Calculated properties

Calculations on trigonal Bi₂Mg₂Ca(0001) surface (P-3m1) (d_slab = 15.2 Å) with WC (remark: doubtful: it includes the strain energy of another functional's geometry) yield a surface energy of 0.6 J/m². With PBEsol+D3(BJ), we obtain for monoclinic BiIn₂Ag₃O₆(010) surface (C2/m) (d_slab = 5.1 Å) an ionization potential of 4.8 eV. In experiments on ZnCdSe2 (alloy, F-43m), the band gap is 2.1 eV (experimental value quoted from Adachi's 2009 compilation). Calculations on trigonal ZnCdSe₂ (P3m1) with LDA yield a calculated widest gap near the Fermi level of 0.415 eV and a calculated gap between filled and empty levels of 0.415 eV. As measured, MoS2 (P63/mmc) has an electron affinity of 4 eV. With PBE+D3(BJ), we obtain for a 2D slab of 3R-molybdenum disulfide (number of layers: 3) (remark: doubtful) an electron affinity of 4.3 eV. With PBEsol, we obtain for WC-type niobium nitride(11-20) surface (d_slab = 5.9 Å) (remark: doubtful: it includes the strain energy of another functional's geometry) a surface energy of 3.1 J/m². Calculations on orthorhombic GaInCdS₄ (Ama2) with PBE0 (remark: doubtful: it includes the strain energy of another functional's geometry) yield an energy of mixing from CdIn2S4 and CdGa2S4 in the Ama2 structure of -24.36 meV/atom. Calculations on monoclinic BiSbSeTe₂(010) surface (Cm) (d_slab = 4.2 Å) with LAK (remark: doubtful: it includes the strain energy of another functional's geometry) yield a surface energy of 0.1 J/m². Calculations on a 2D slab of monoclinic WNbN₂I₂ (Cm) (1 monolayer) with PBE+D3(BJ) (remark: doubtful: the cells may differ in a second way, such as a distortion that only some of them made, so their differences needn't come from the stated change) yield an energy of formation of -0.1 eV per atom. Calculations on monoclinic CaBa₂B₂O₆ (C2/m) with PBEsol yield a calculated band gap of 4.2 eV. With LDA, we obtain for orthorhombic CdMgF₄(100) surface (Cmmm) (d_slab = 13.9 Å) (remark: doubtful: it includes the strain energy of another functional's geometry) a surface energy of 0.9 J/m². Calculations on substitutional oxygen on the bromine site in rhombohedral Sr₂BN₂Br (R-3m) (1 out of 4) with PBEsol yield a substitution energy of 2.1 eV. Experiment gives ZnO (P63mc) an electron affinity of 4.17 eV. With PBE+D3(BJ), we obtain for rock-salt zinc oxide(110) surface (Fm-3m) (d_slab = 9.1 Å) an electron affinity of 5.1 eV. Calculations on NaSbSeTe (R3m) with PBE+D3(BJ) (remark: doubtful) yield a hole mass (harmonic mean over directions) of 0.461 m_e. Calculations on trigonal MoVO₂(10-10) surface (P-3m1) (d_slab = 9.5 Å) with PBEsol (remark: doubtful: it includes the strain energy of another functional's geometry) yield a surface energy of -0.4 J/m². With rSCAN, we obtain for tetragonal Al₃As₂Sb(100) surface (I-4m2) (d_slab = 8.3 Å) (remark: doubtful: it includes the strain energy of another functional's geometry) a surface energy of 0.7 J/m². With PBEsol, we obtain for a neutral Se-on-Te antisite in Hg4S2TeSe (P-4m2) (32-atom cell) a mean outward shift of the defect site's first shell of neighbours of -0.114 Å and a largest shift of a host atom of 0.118 Å. With r2SCAN, we obtain for tetragonal tantalum arsenide(110) surface (I4₁md) (d_slab = 6.1 Å) an electron affinity of 4.1 eV. With PBEsol, we obtain for monoclinic lanthanum oxyselenide (C2/m) (ε_biaxial = +1%, strain plane (10-10)) a lattice constant a of 6.945 Å, a lattice constant b of 4.086 Å and a lattice constant c of 7.164 Å. With PBE, we obtain for a neutral oxygen vacancy defect (2-fold site) in pyrochlore Mn₂In₂O₇ (44-atom supercell) (remark: doubtful: the moment doesn't fit the electron count, so bands are partly filled on this k-mesh) a net spin moment of the cell of 25.89 μB and a largest spin moment on one atom of 2.977 μB. With PBE, we obtain for a neutral Si vacancy in Zn2GeSiN4 (Pc) (32-atom cell, from the pure elements) (remark: doubtful: it includes the strain energy of another functional's geometry) a defect formation energy of 11.1 eV. With HSE06@PBE, we obtain for rhombohedral KO₃Br (R3m) a calculated band gap of 5.1 eV. Calculations on a 2D slab of Janus PtSSe (1 monolayer) with LDA (remark: doubtful) yield an electron affinity of 5.1 eV. With PBE, we obtain for substitutional carbon on the nitrogen site (next to 3 Al and 1 In) in monoclinic Al₂InScN₄ (Pm) (1 out of 16) a net spin moment of the cell of 1 μB and a largest spin moment on one atom of 0.321 μB. Calculations on the (100) surface of IrSbS (Pmn21) (3.8 Å film) with PET-OMAD-S (machine-learned potential) yield a surface energy of 1.0 J/m².